Simulation summary

SnHfH₄ (#166) was studied in PBEsol, where its volume equals 10.9 A^3/atom.
A sheet of BiSbSeTe2 (two layers, parallel, Te over Sb) was studied in HSE06, where its calculated energy band gap equals 0.79 eV.
Within PBE+D3(BJ), TiSeS (#164) (superlattice with a 2 + 2 repeat) is found to have a volume of 19.1 A^3/atom.
Within Stillinger-Weber (force field), Zn₂HgCdS₂Se₂ (#156) (superlattice with a 3 + 3 repeat) is found to have a volume of 23.9 A^3/atom.
Ga₆As₄BiSb (#31) (superlattice with a 2 + 2 repeat) was studied in MACE-MPA-0 (machine-learned potential), where its formation enthalpy equals -0.23 eV/atom.
Within PBEsol, wurtzite AlAs is found to have a second-order elastic constant C44 of 30.76 GPa.
Within PBE, Mn2Ni2SeSTe2 (P3m1) (1 + 1 superlattice) (remark: doubtful) is found to have a formation enthalpy of -0.21 eV/atom.
Within rev-vdW-DF2, an atomically thin sheet of PbSrPI (remark: doubtful) is found to have an EA of 5.20 eV.
Within PET-OMat-S+D3(BJ) (machine-learned potential), Hg2Zn2Se2TeS (P3m1) (2 + 2 superlattice) is found to have a volume of 26.3 A^3/atom.
Within PBE+D3(BJ), an atomically thin sheet of BiSbSe₃ (two stacked monolayers, same orientation, selenium above deeper-lying selenium) (remark: doubtful) is found to have an IP of 5.33 eV.
An atomically thin sheet of ordered InSe₀.₅S₀.₅ was studied in LDA (remark: doubtful), where its EA equals 4.89 eV.
Mo₂CrVN₄ (#164) (superlattice with a 2 + 2 repeat) was studied in PBE (remark: doubtful), where its DOS within ~0.4 eV of EF equals 0.585 states/eV per atom.
Within PET-OMat-S (machine-learned potential), ZnHgCdSe₃ (#156) is found to have a volume of 28.0 A^3/atom.
NiRuSi₂ (#31) was studied in PBE, where its volume equals 13.0 A^3/atom.
Within r²SCAN+D3(BJ)-ATM, NbTaLiKO₆ (#146) (superlattice with a 1 + 1 repeat) is found to have a volume of 12.4 A^3/atom.
Within PBE+D3(BJ), an atomically thin sheet of CdBr₂ (2L, θ = 180°, Br aligned over a deeper Br atom) is found to have an interlayer binding energy of the bilayer of 0.195 J m-2.
Al₄Cu₂NbTi (#115) was studied in PBE, where its DOS within ~0.4 eV of EF equals 0.763 states/eV per atom.
Within PBE+D4, an atomically thin sheet of Bi₂Se₃ is found to have a formation enthalpy of -0.33 eV/atom.
An atomically thin sheet of WS₂ (two monolayers in the same orientation, sulfur above tungsten) was studied in PW91 (remark: doubtful), where its EA equals 3.97 eV.
Measurements on Pd (Fm-3m) find a volume of 14.75 Å³/atom (diffraction). Within RPBE, hcp Pd (#194) is found to have a volume of 15.8 A^3/atom.
AlInPBr (Pm) (2 + 2 superlattice) was studied in PBEsol, where its volume equals 24.7 A^3/atom.
Within PBE, YAuZn (I4mm) (remark: doubtful: it includes the strain energy of another functional's geometry) is found to have a formation enthalpy of -0.55 eV/atom.
BaSrTaSnO6 (P4/mmm) (2 + 2 superlattice) was studied in PBEsol, where its DOS within ~0.4 eV of EF equals 0.217 states/eV per atom.
Within SevenNet-l3i5 (machine-learned potential), FeRuNbSc (#99) is found to have a compression modulus of 149 GPa.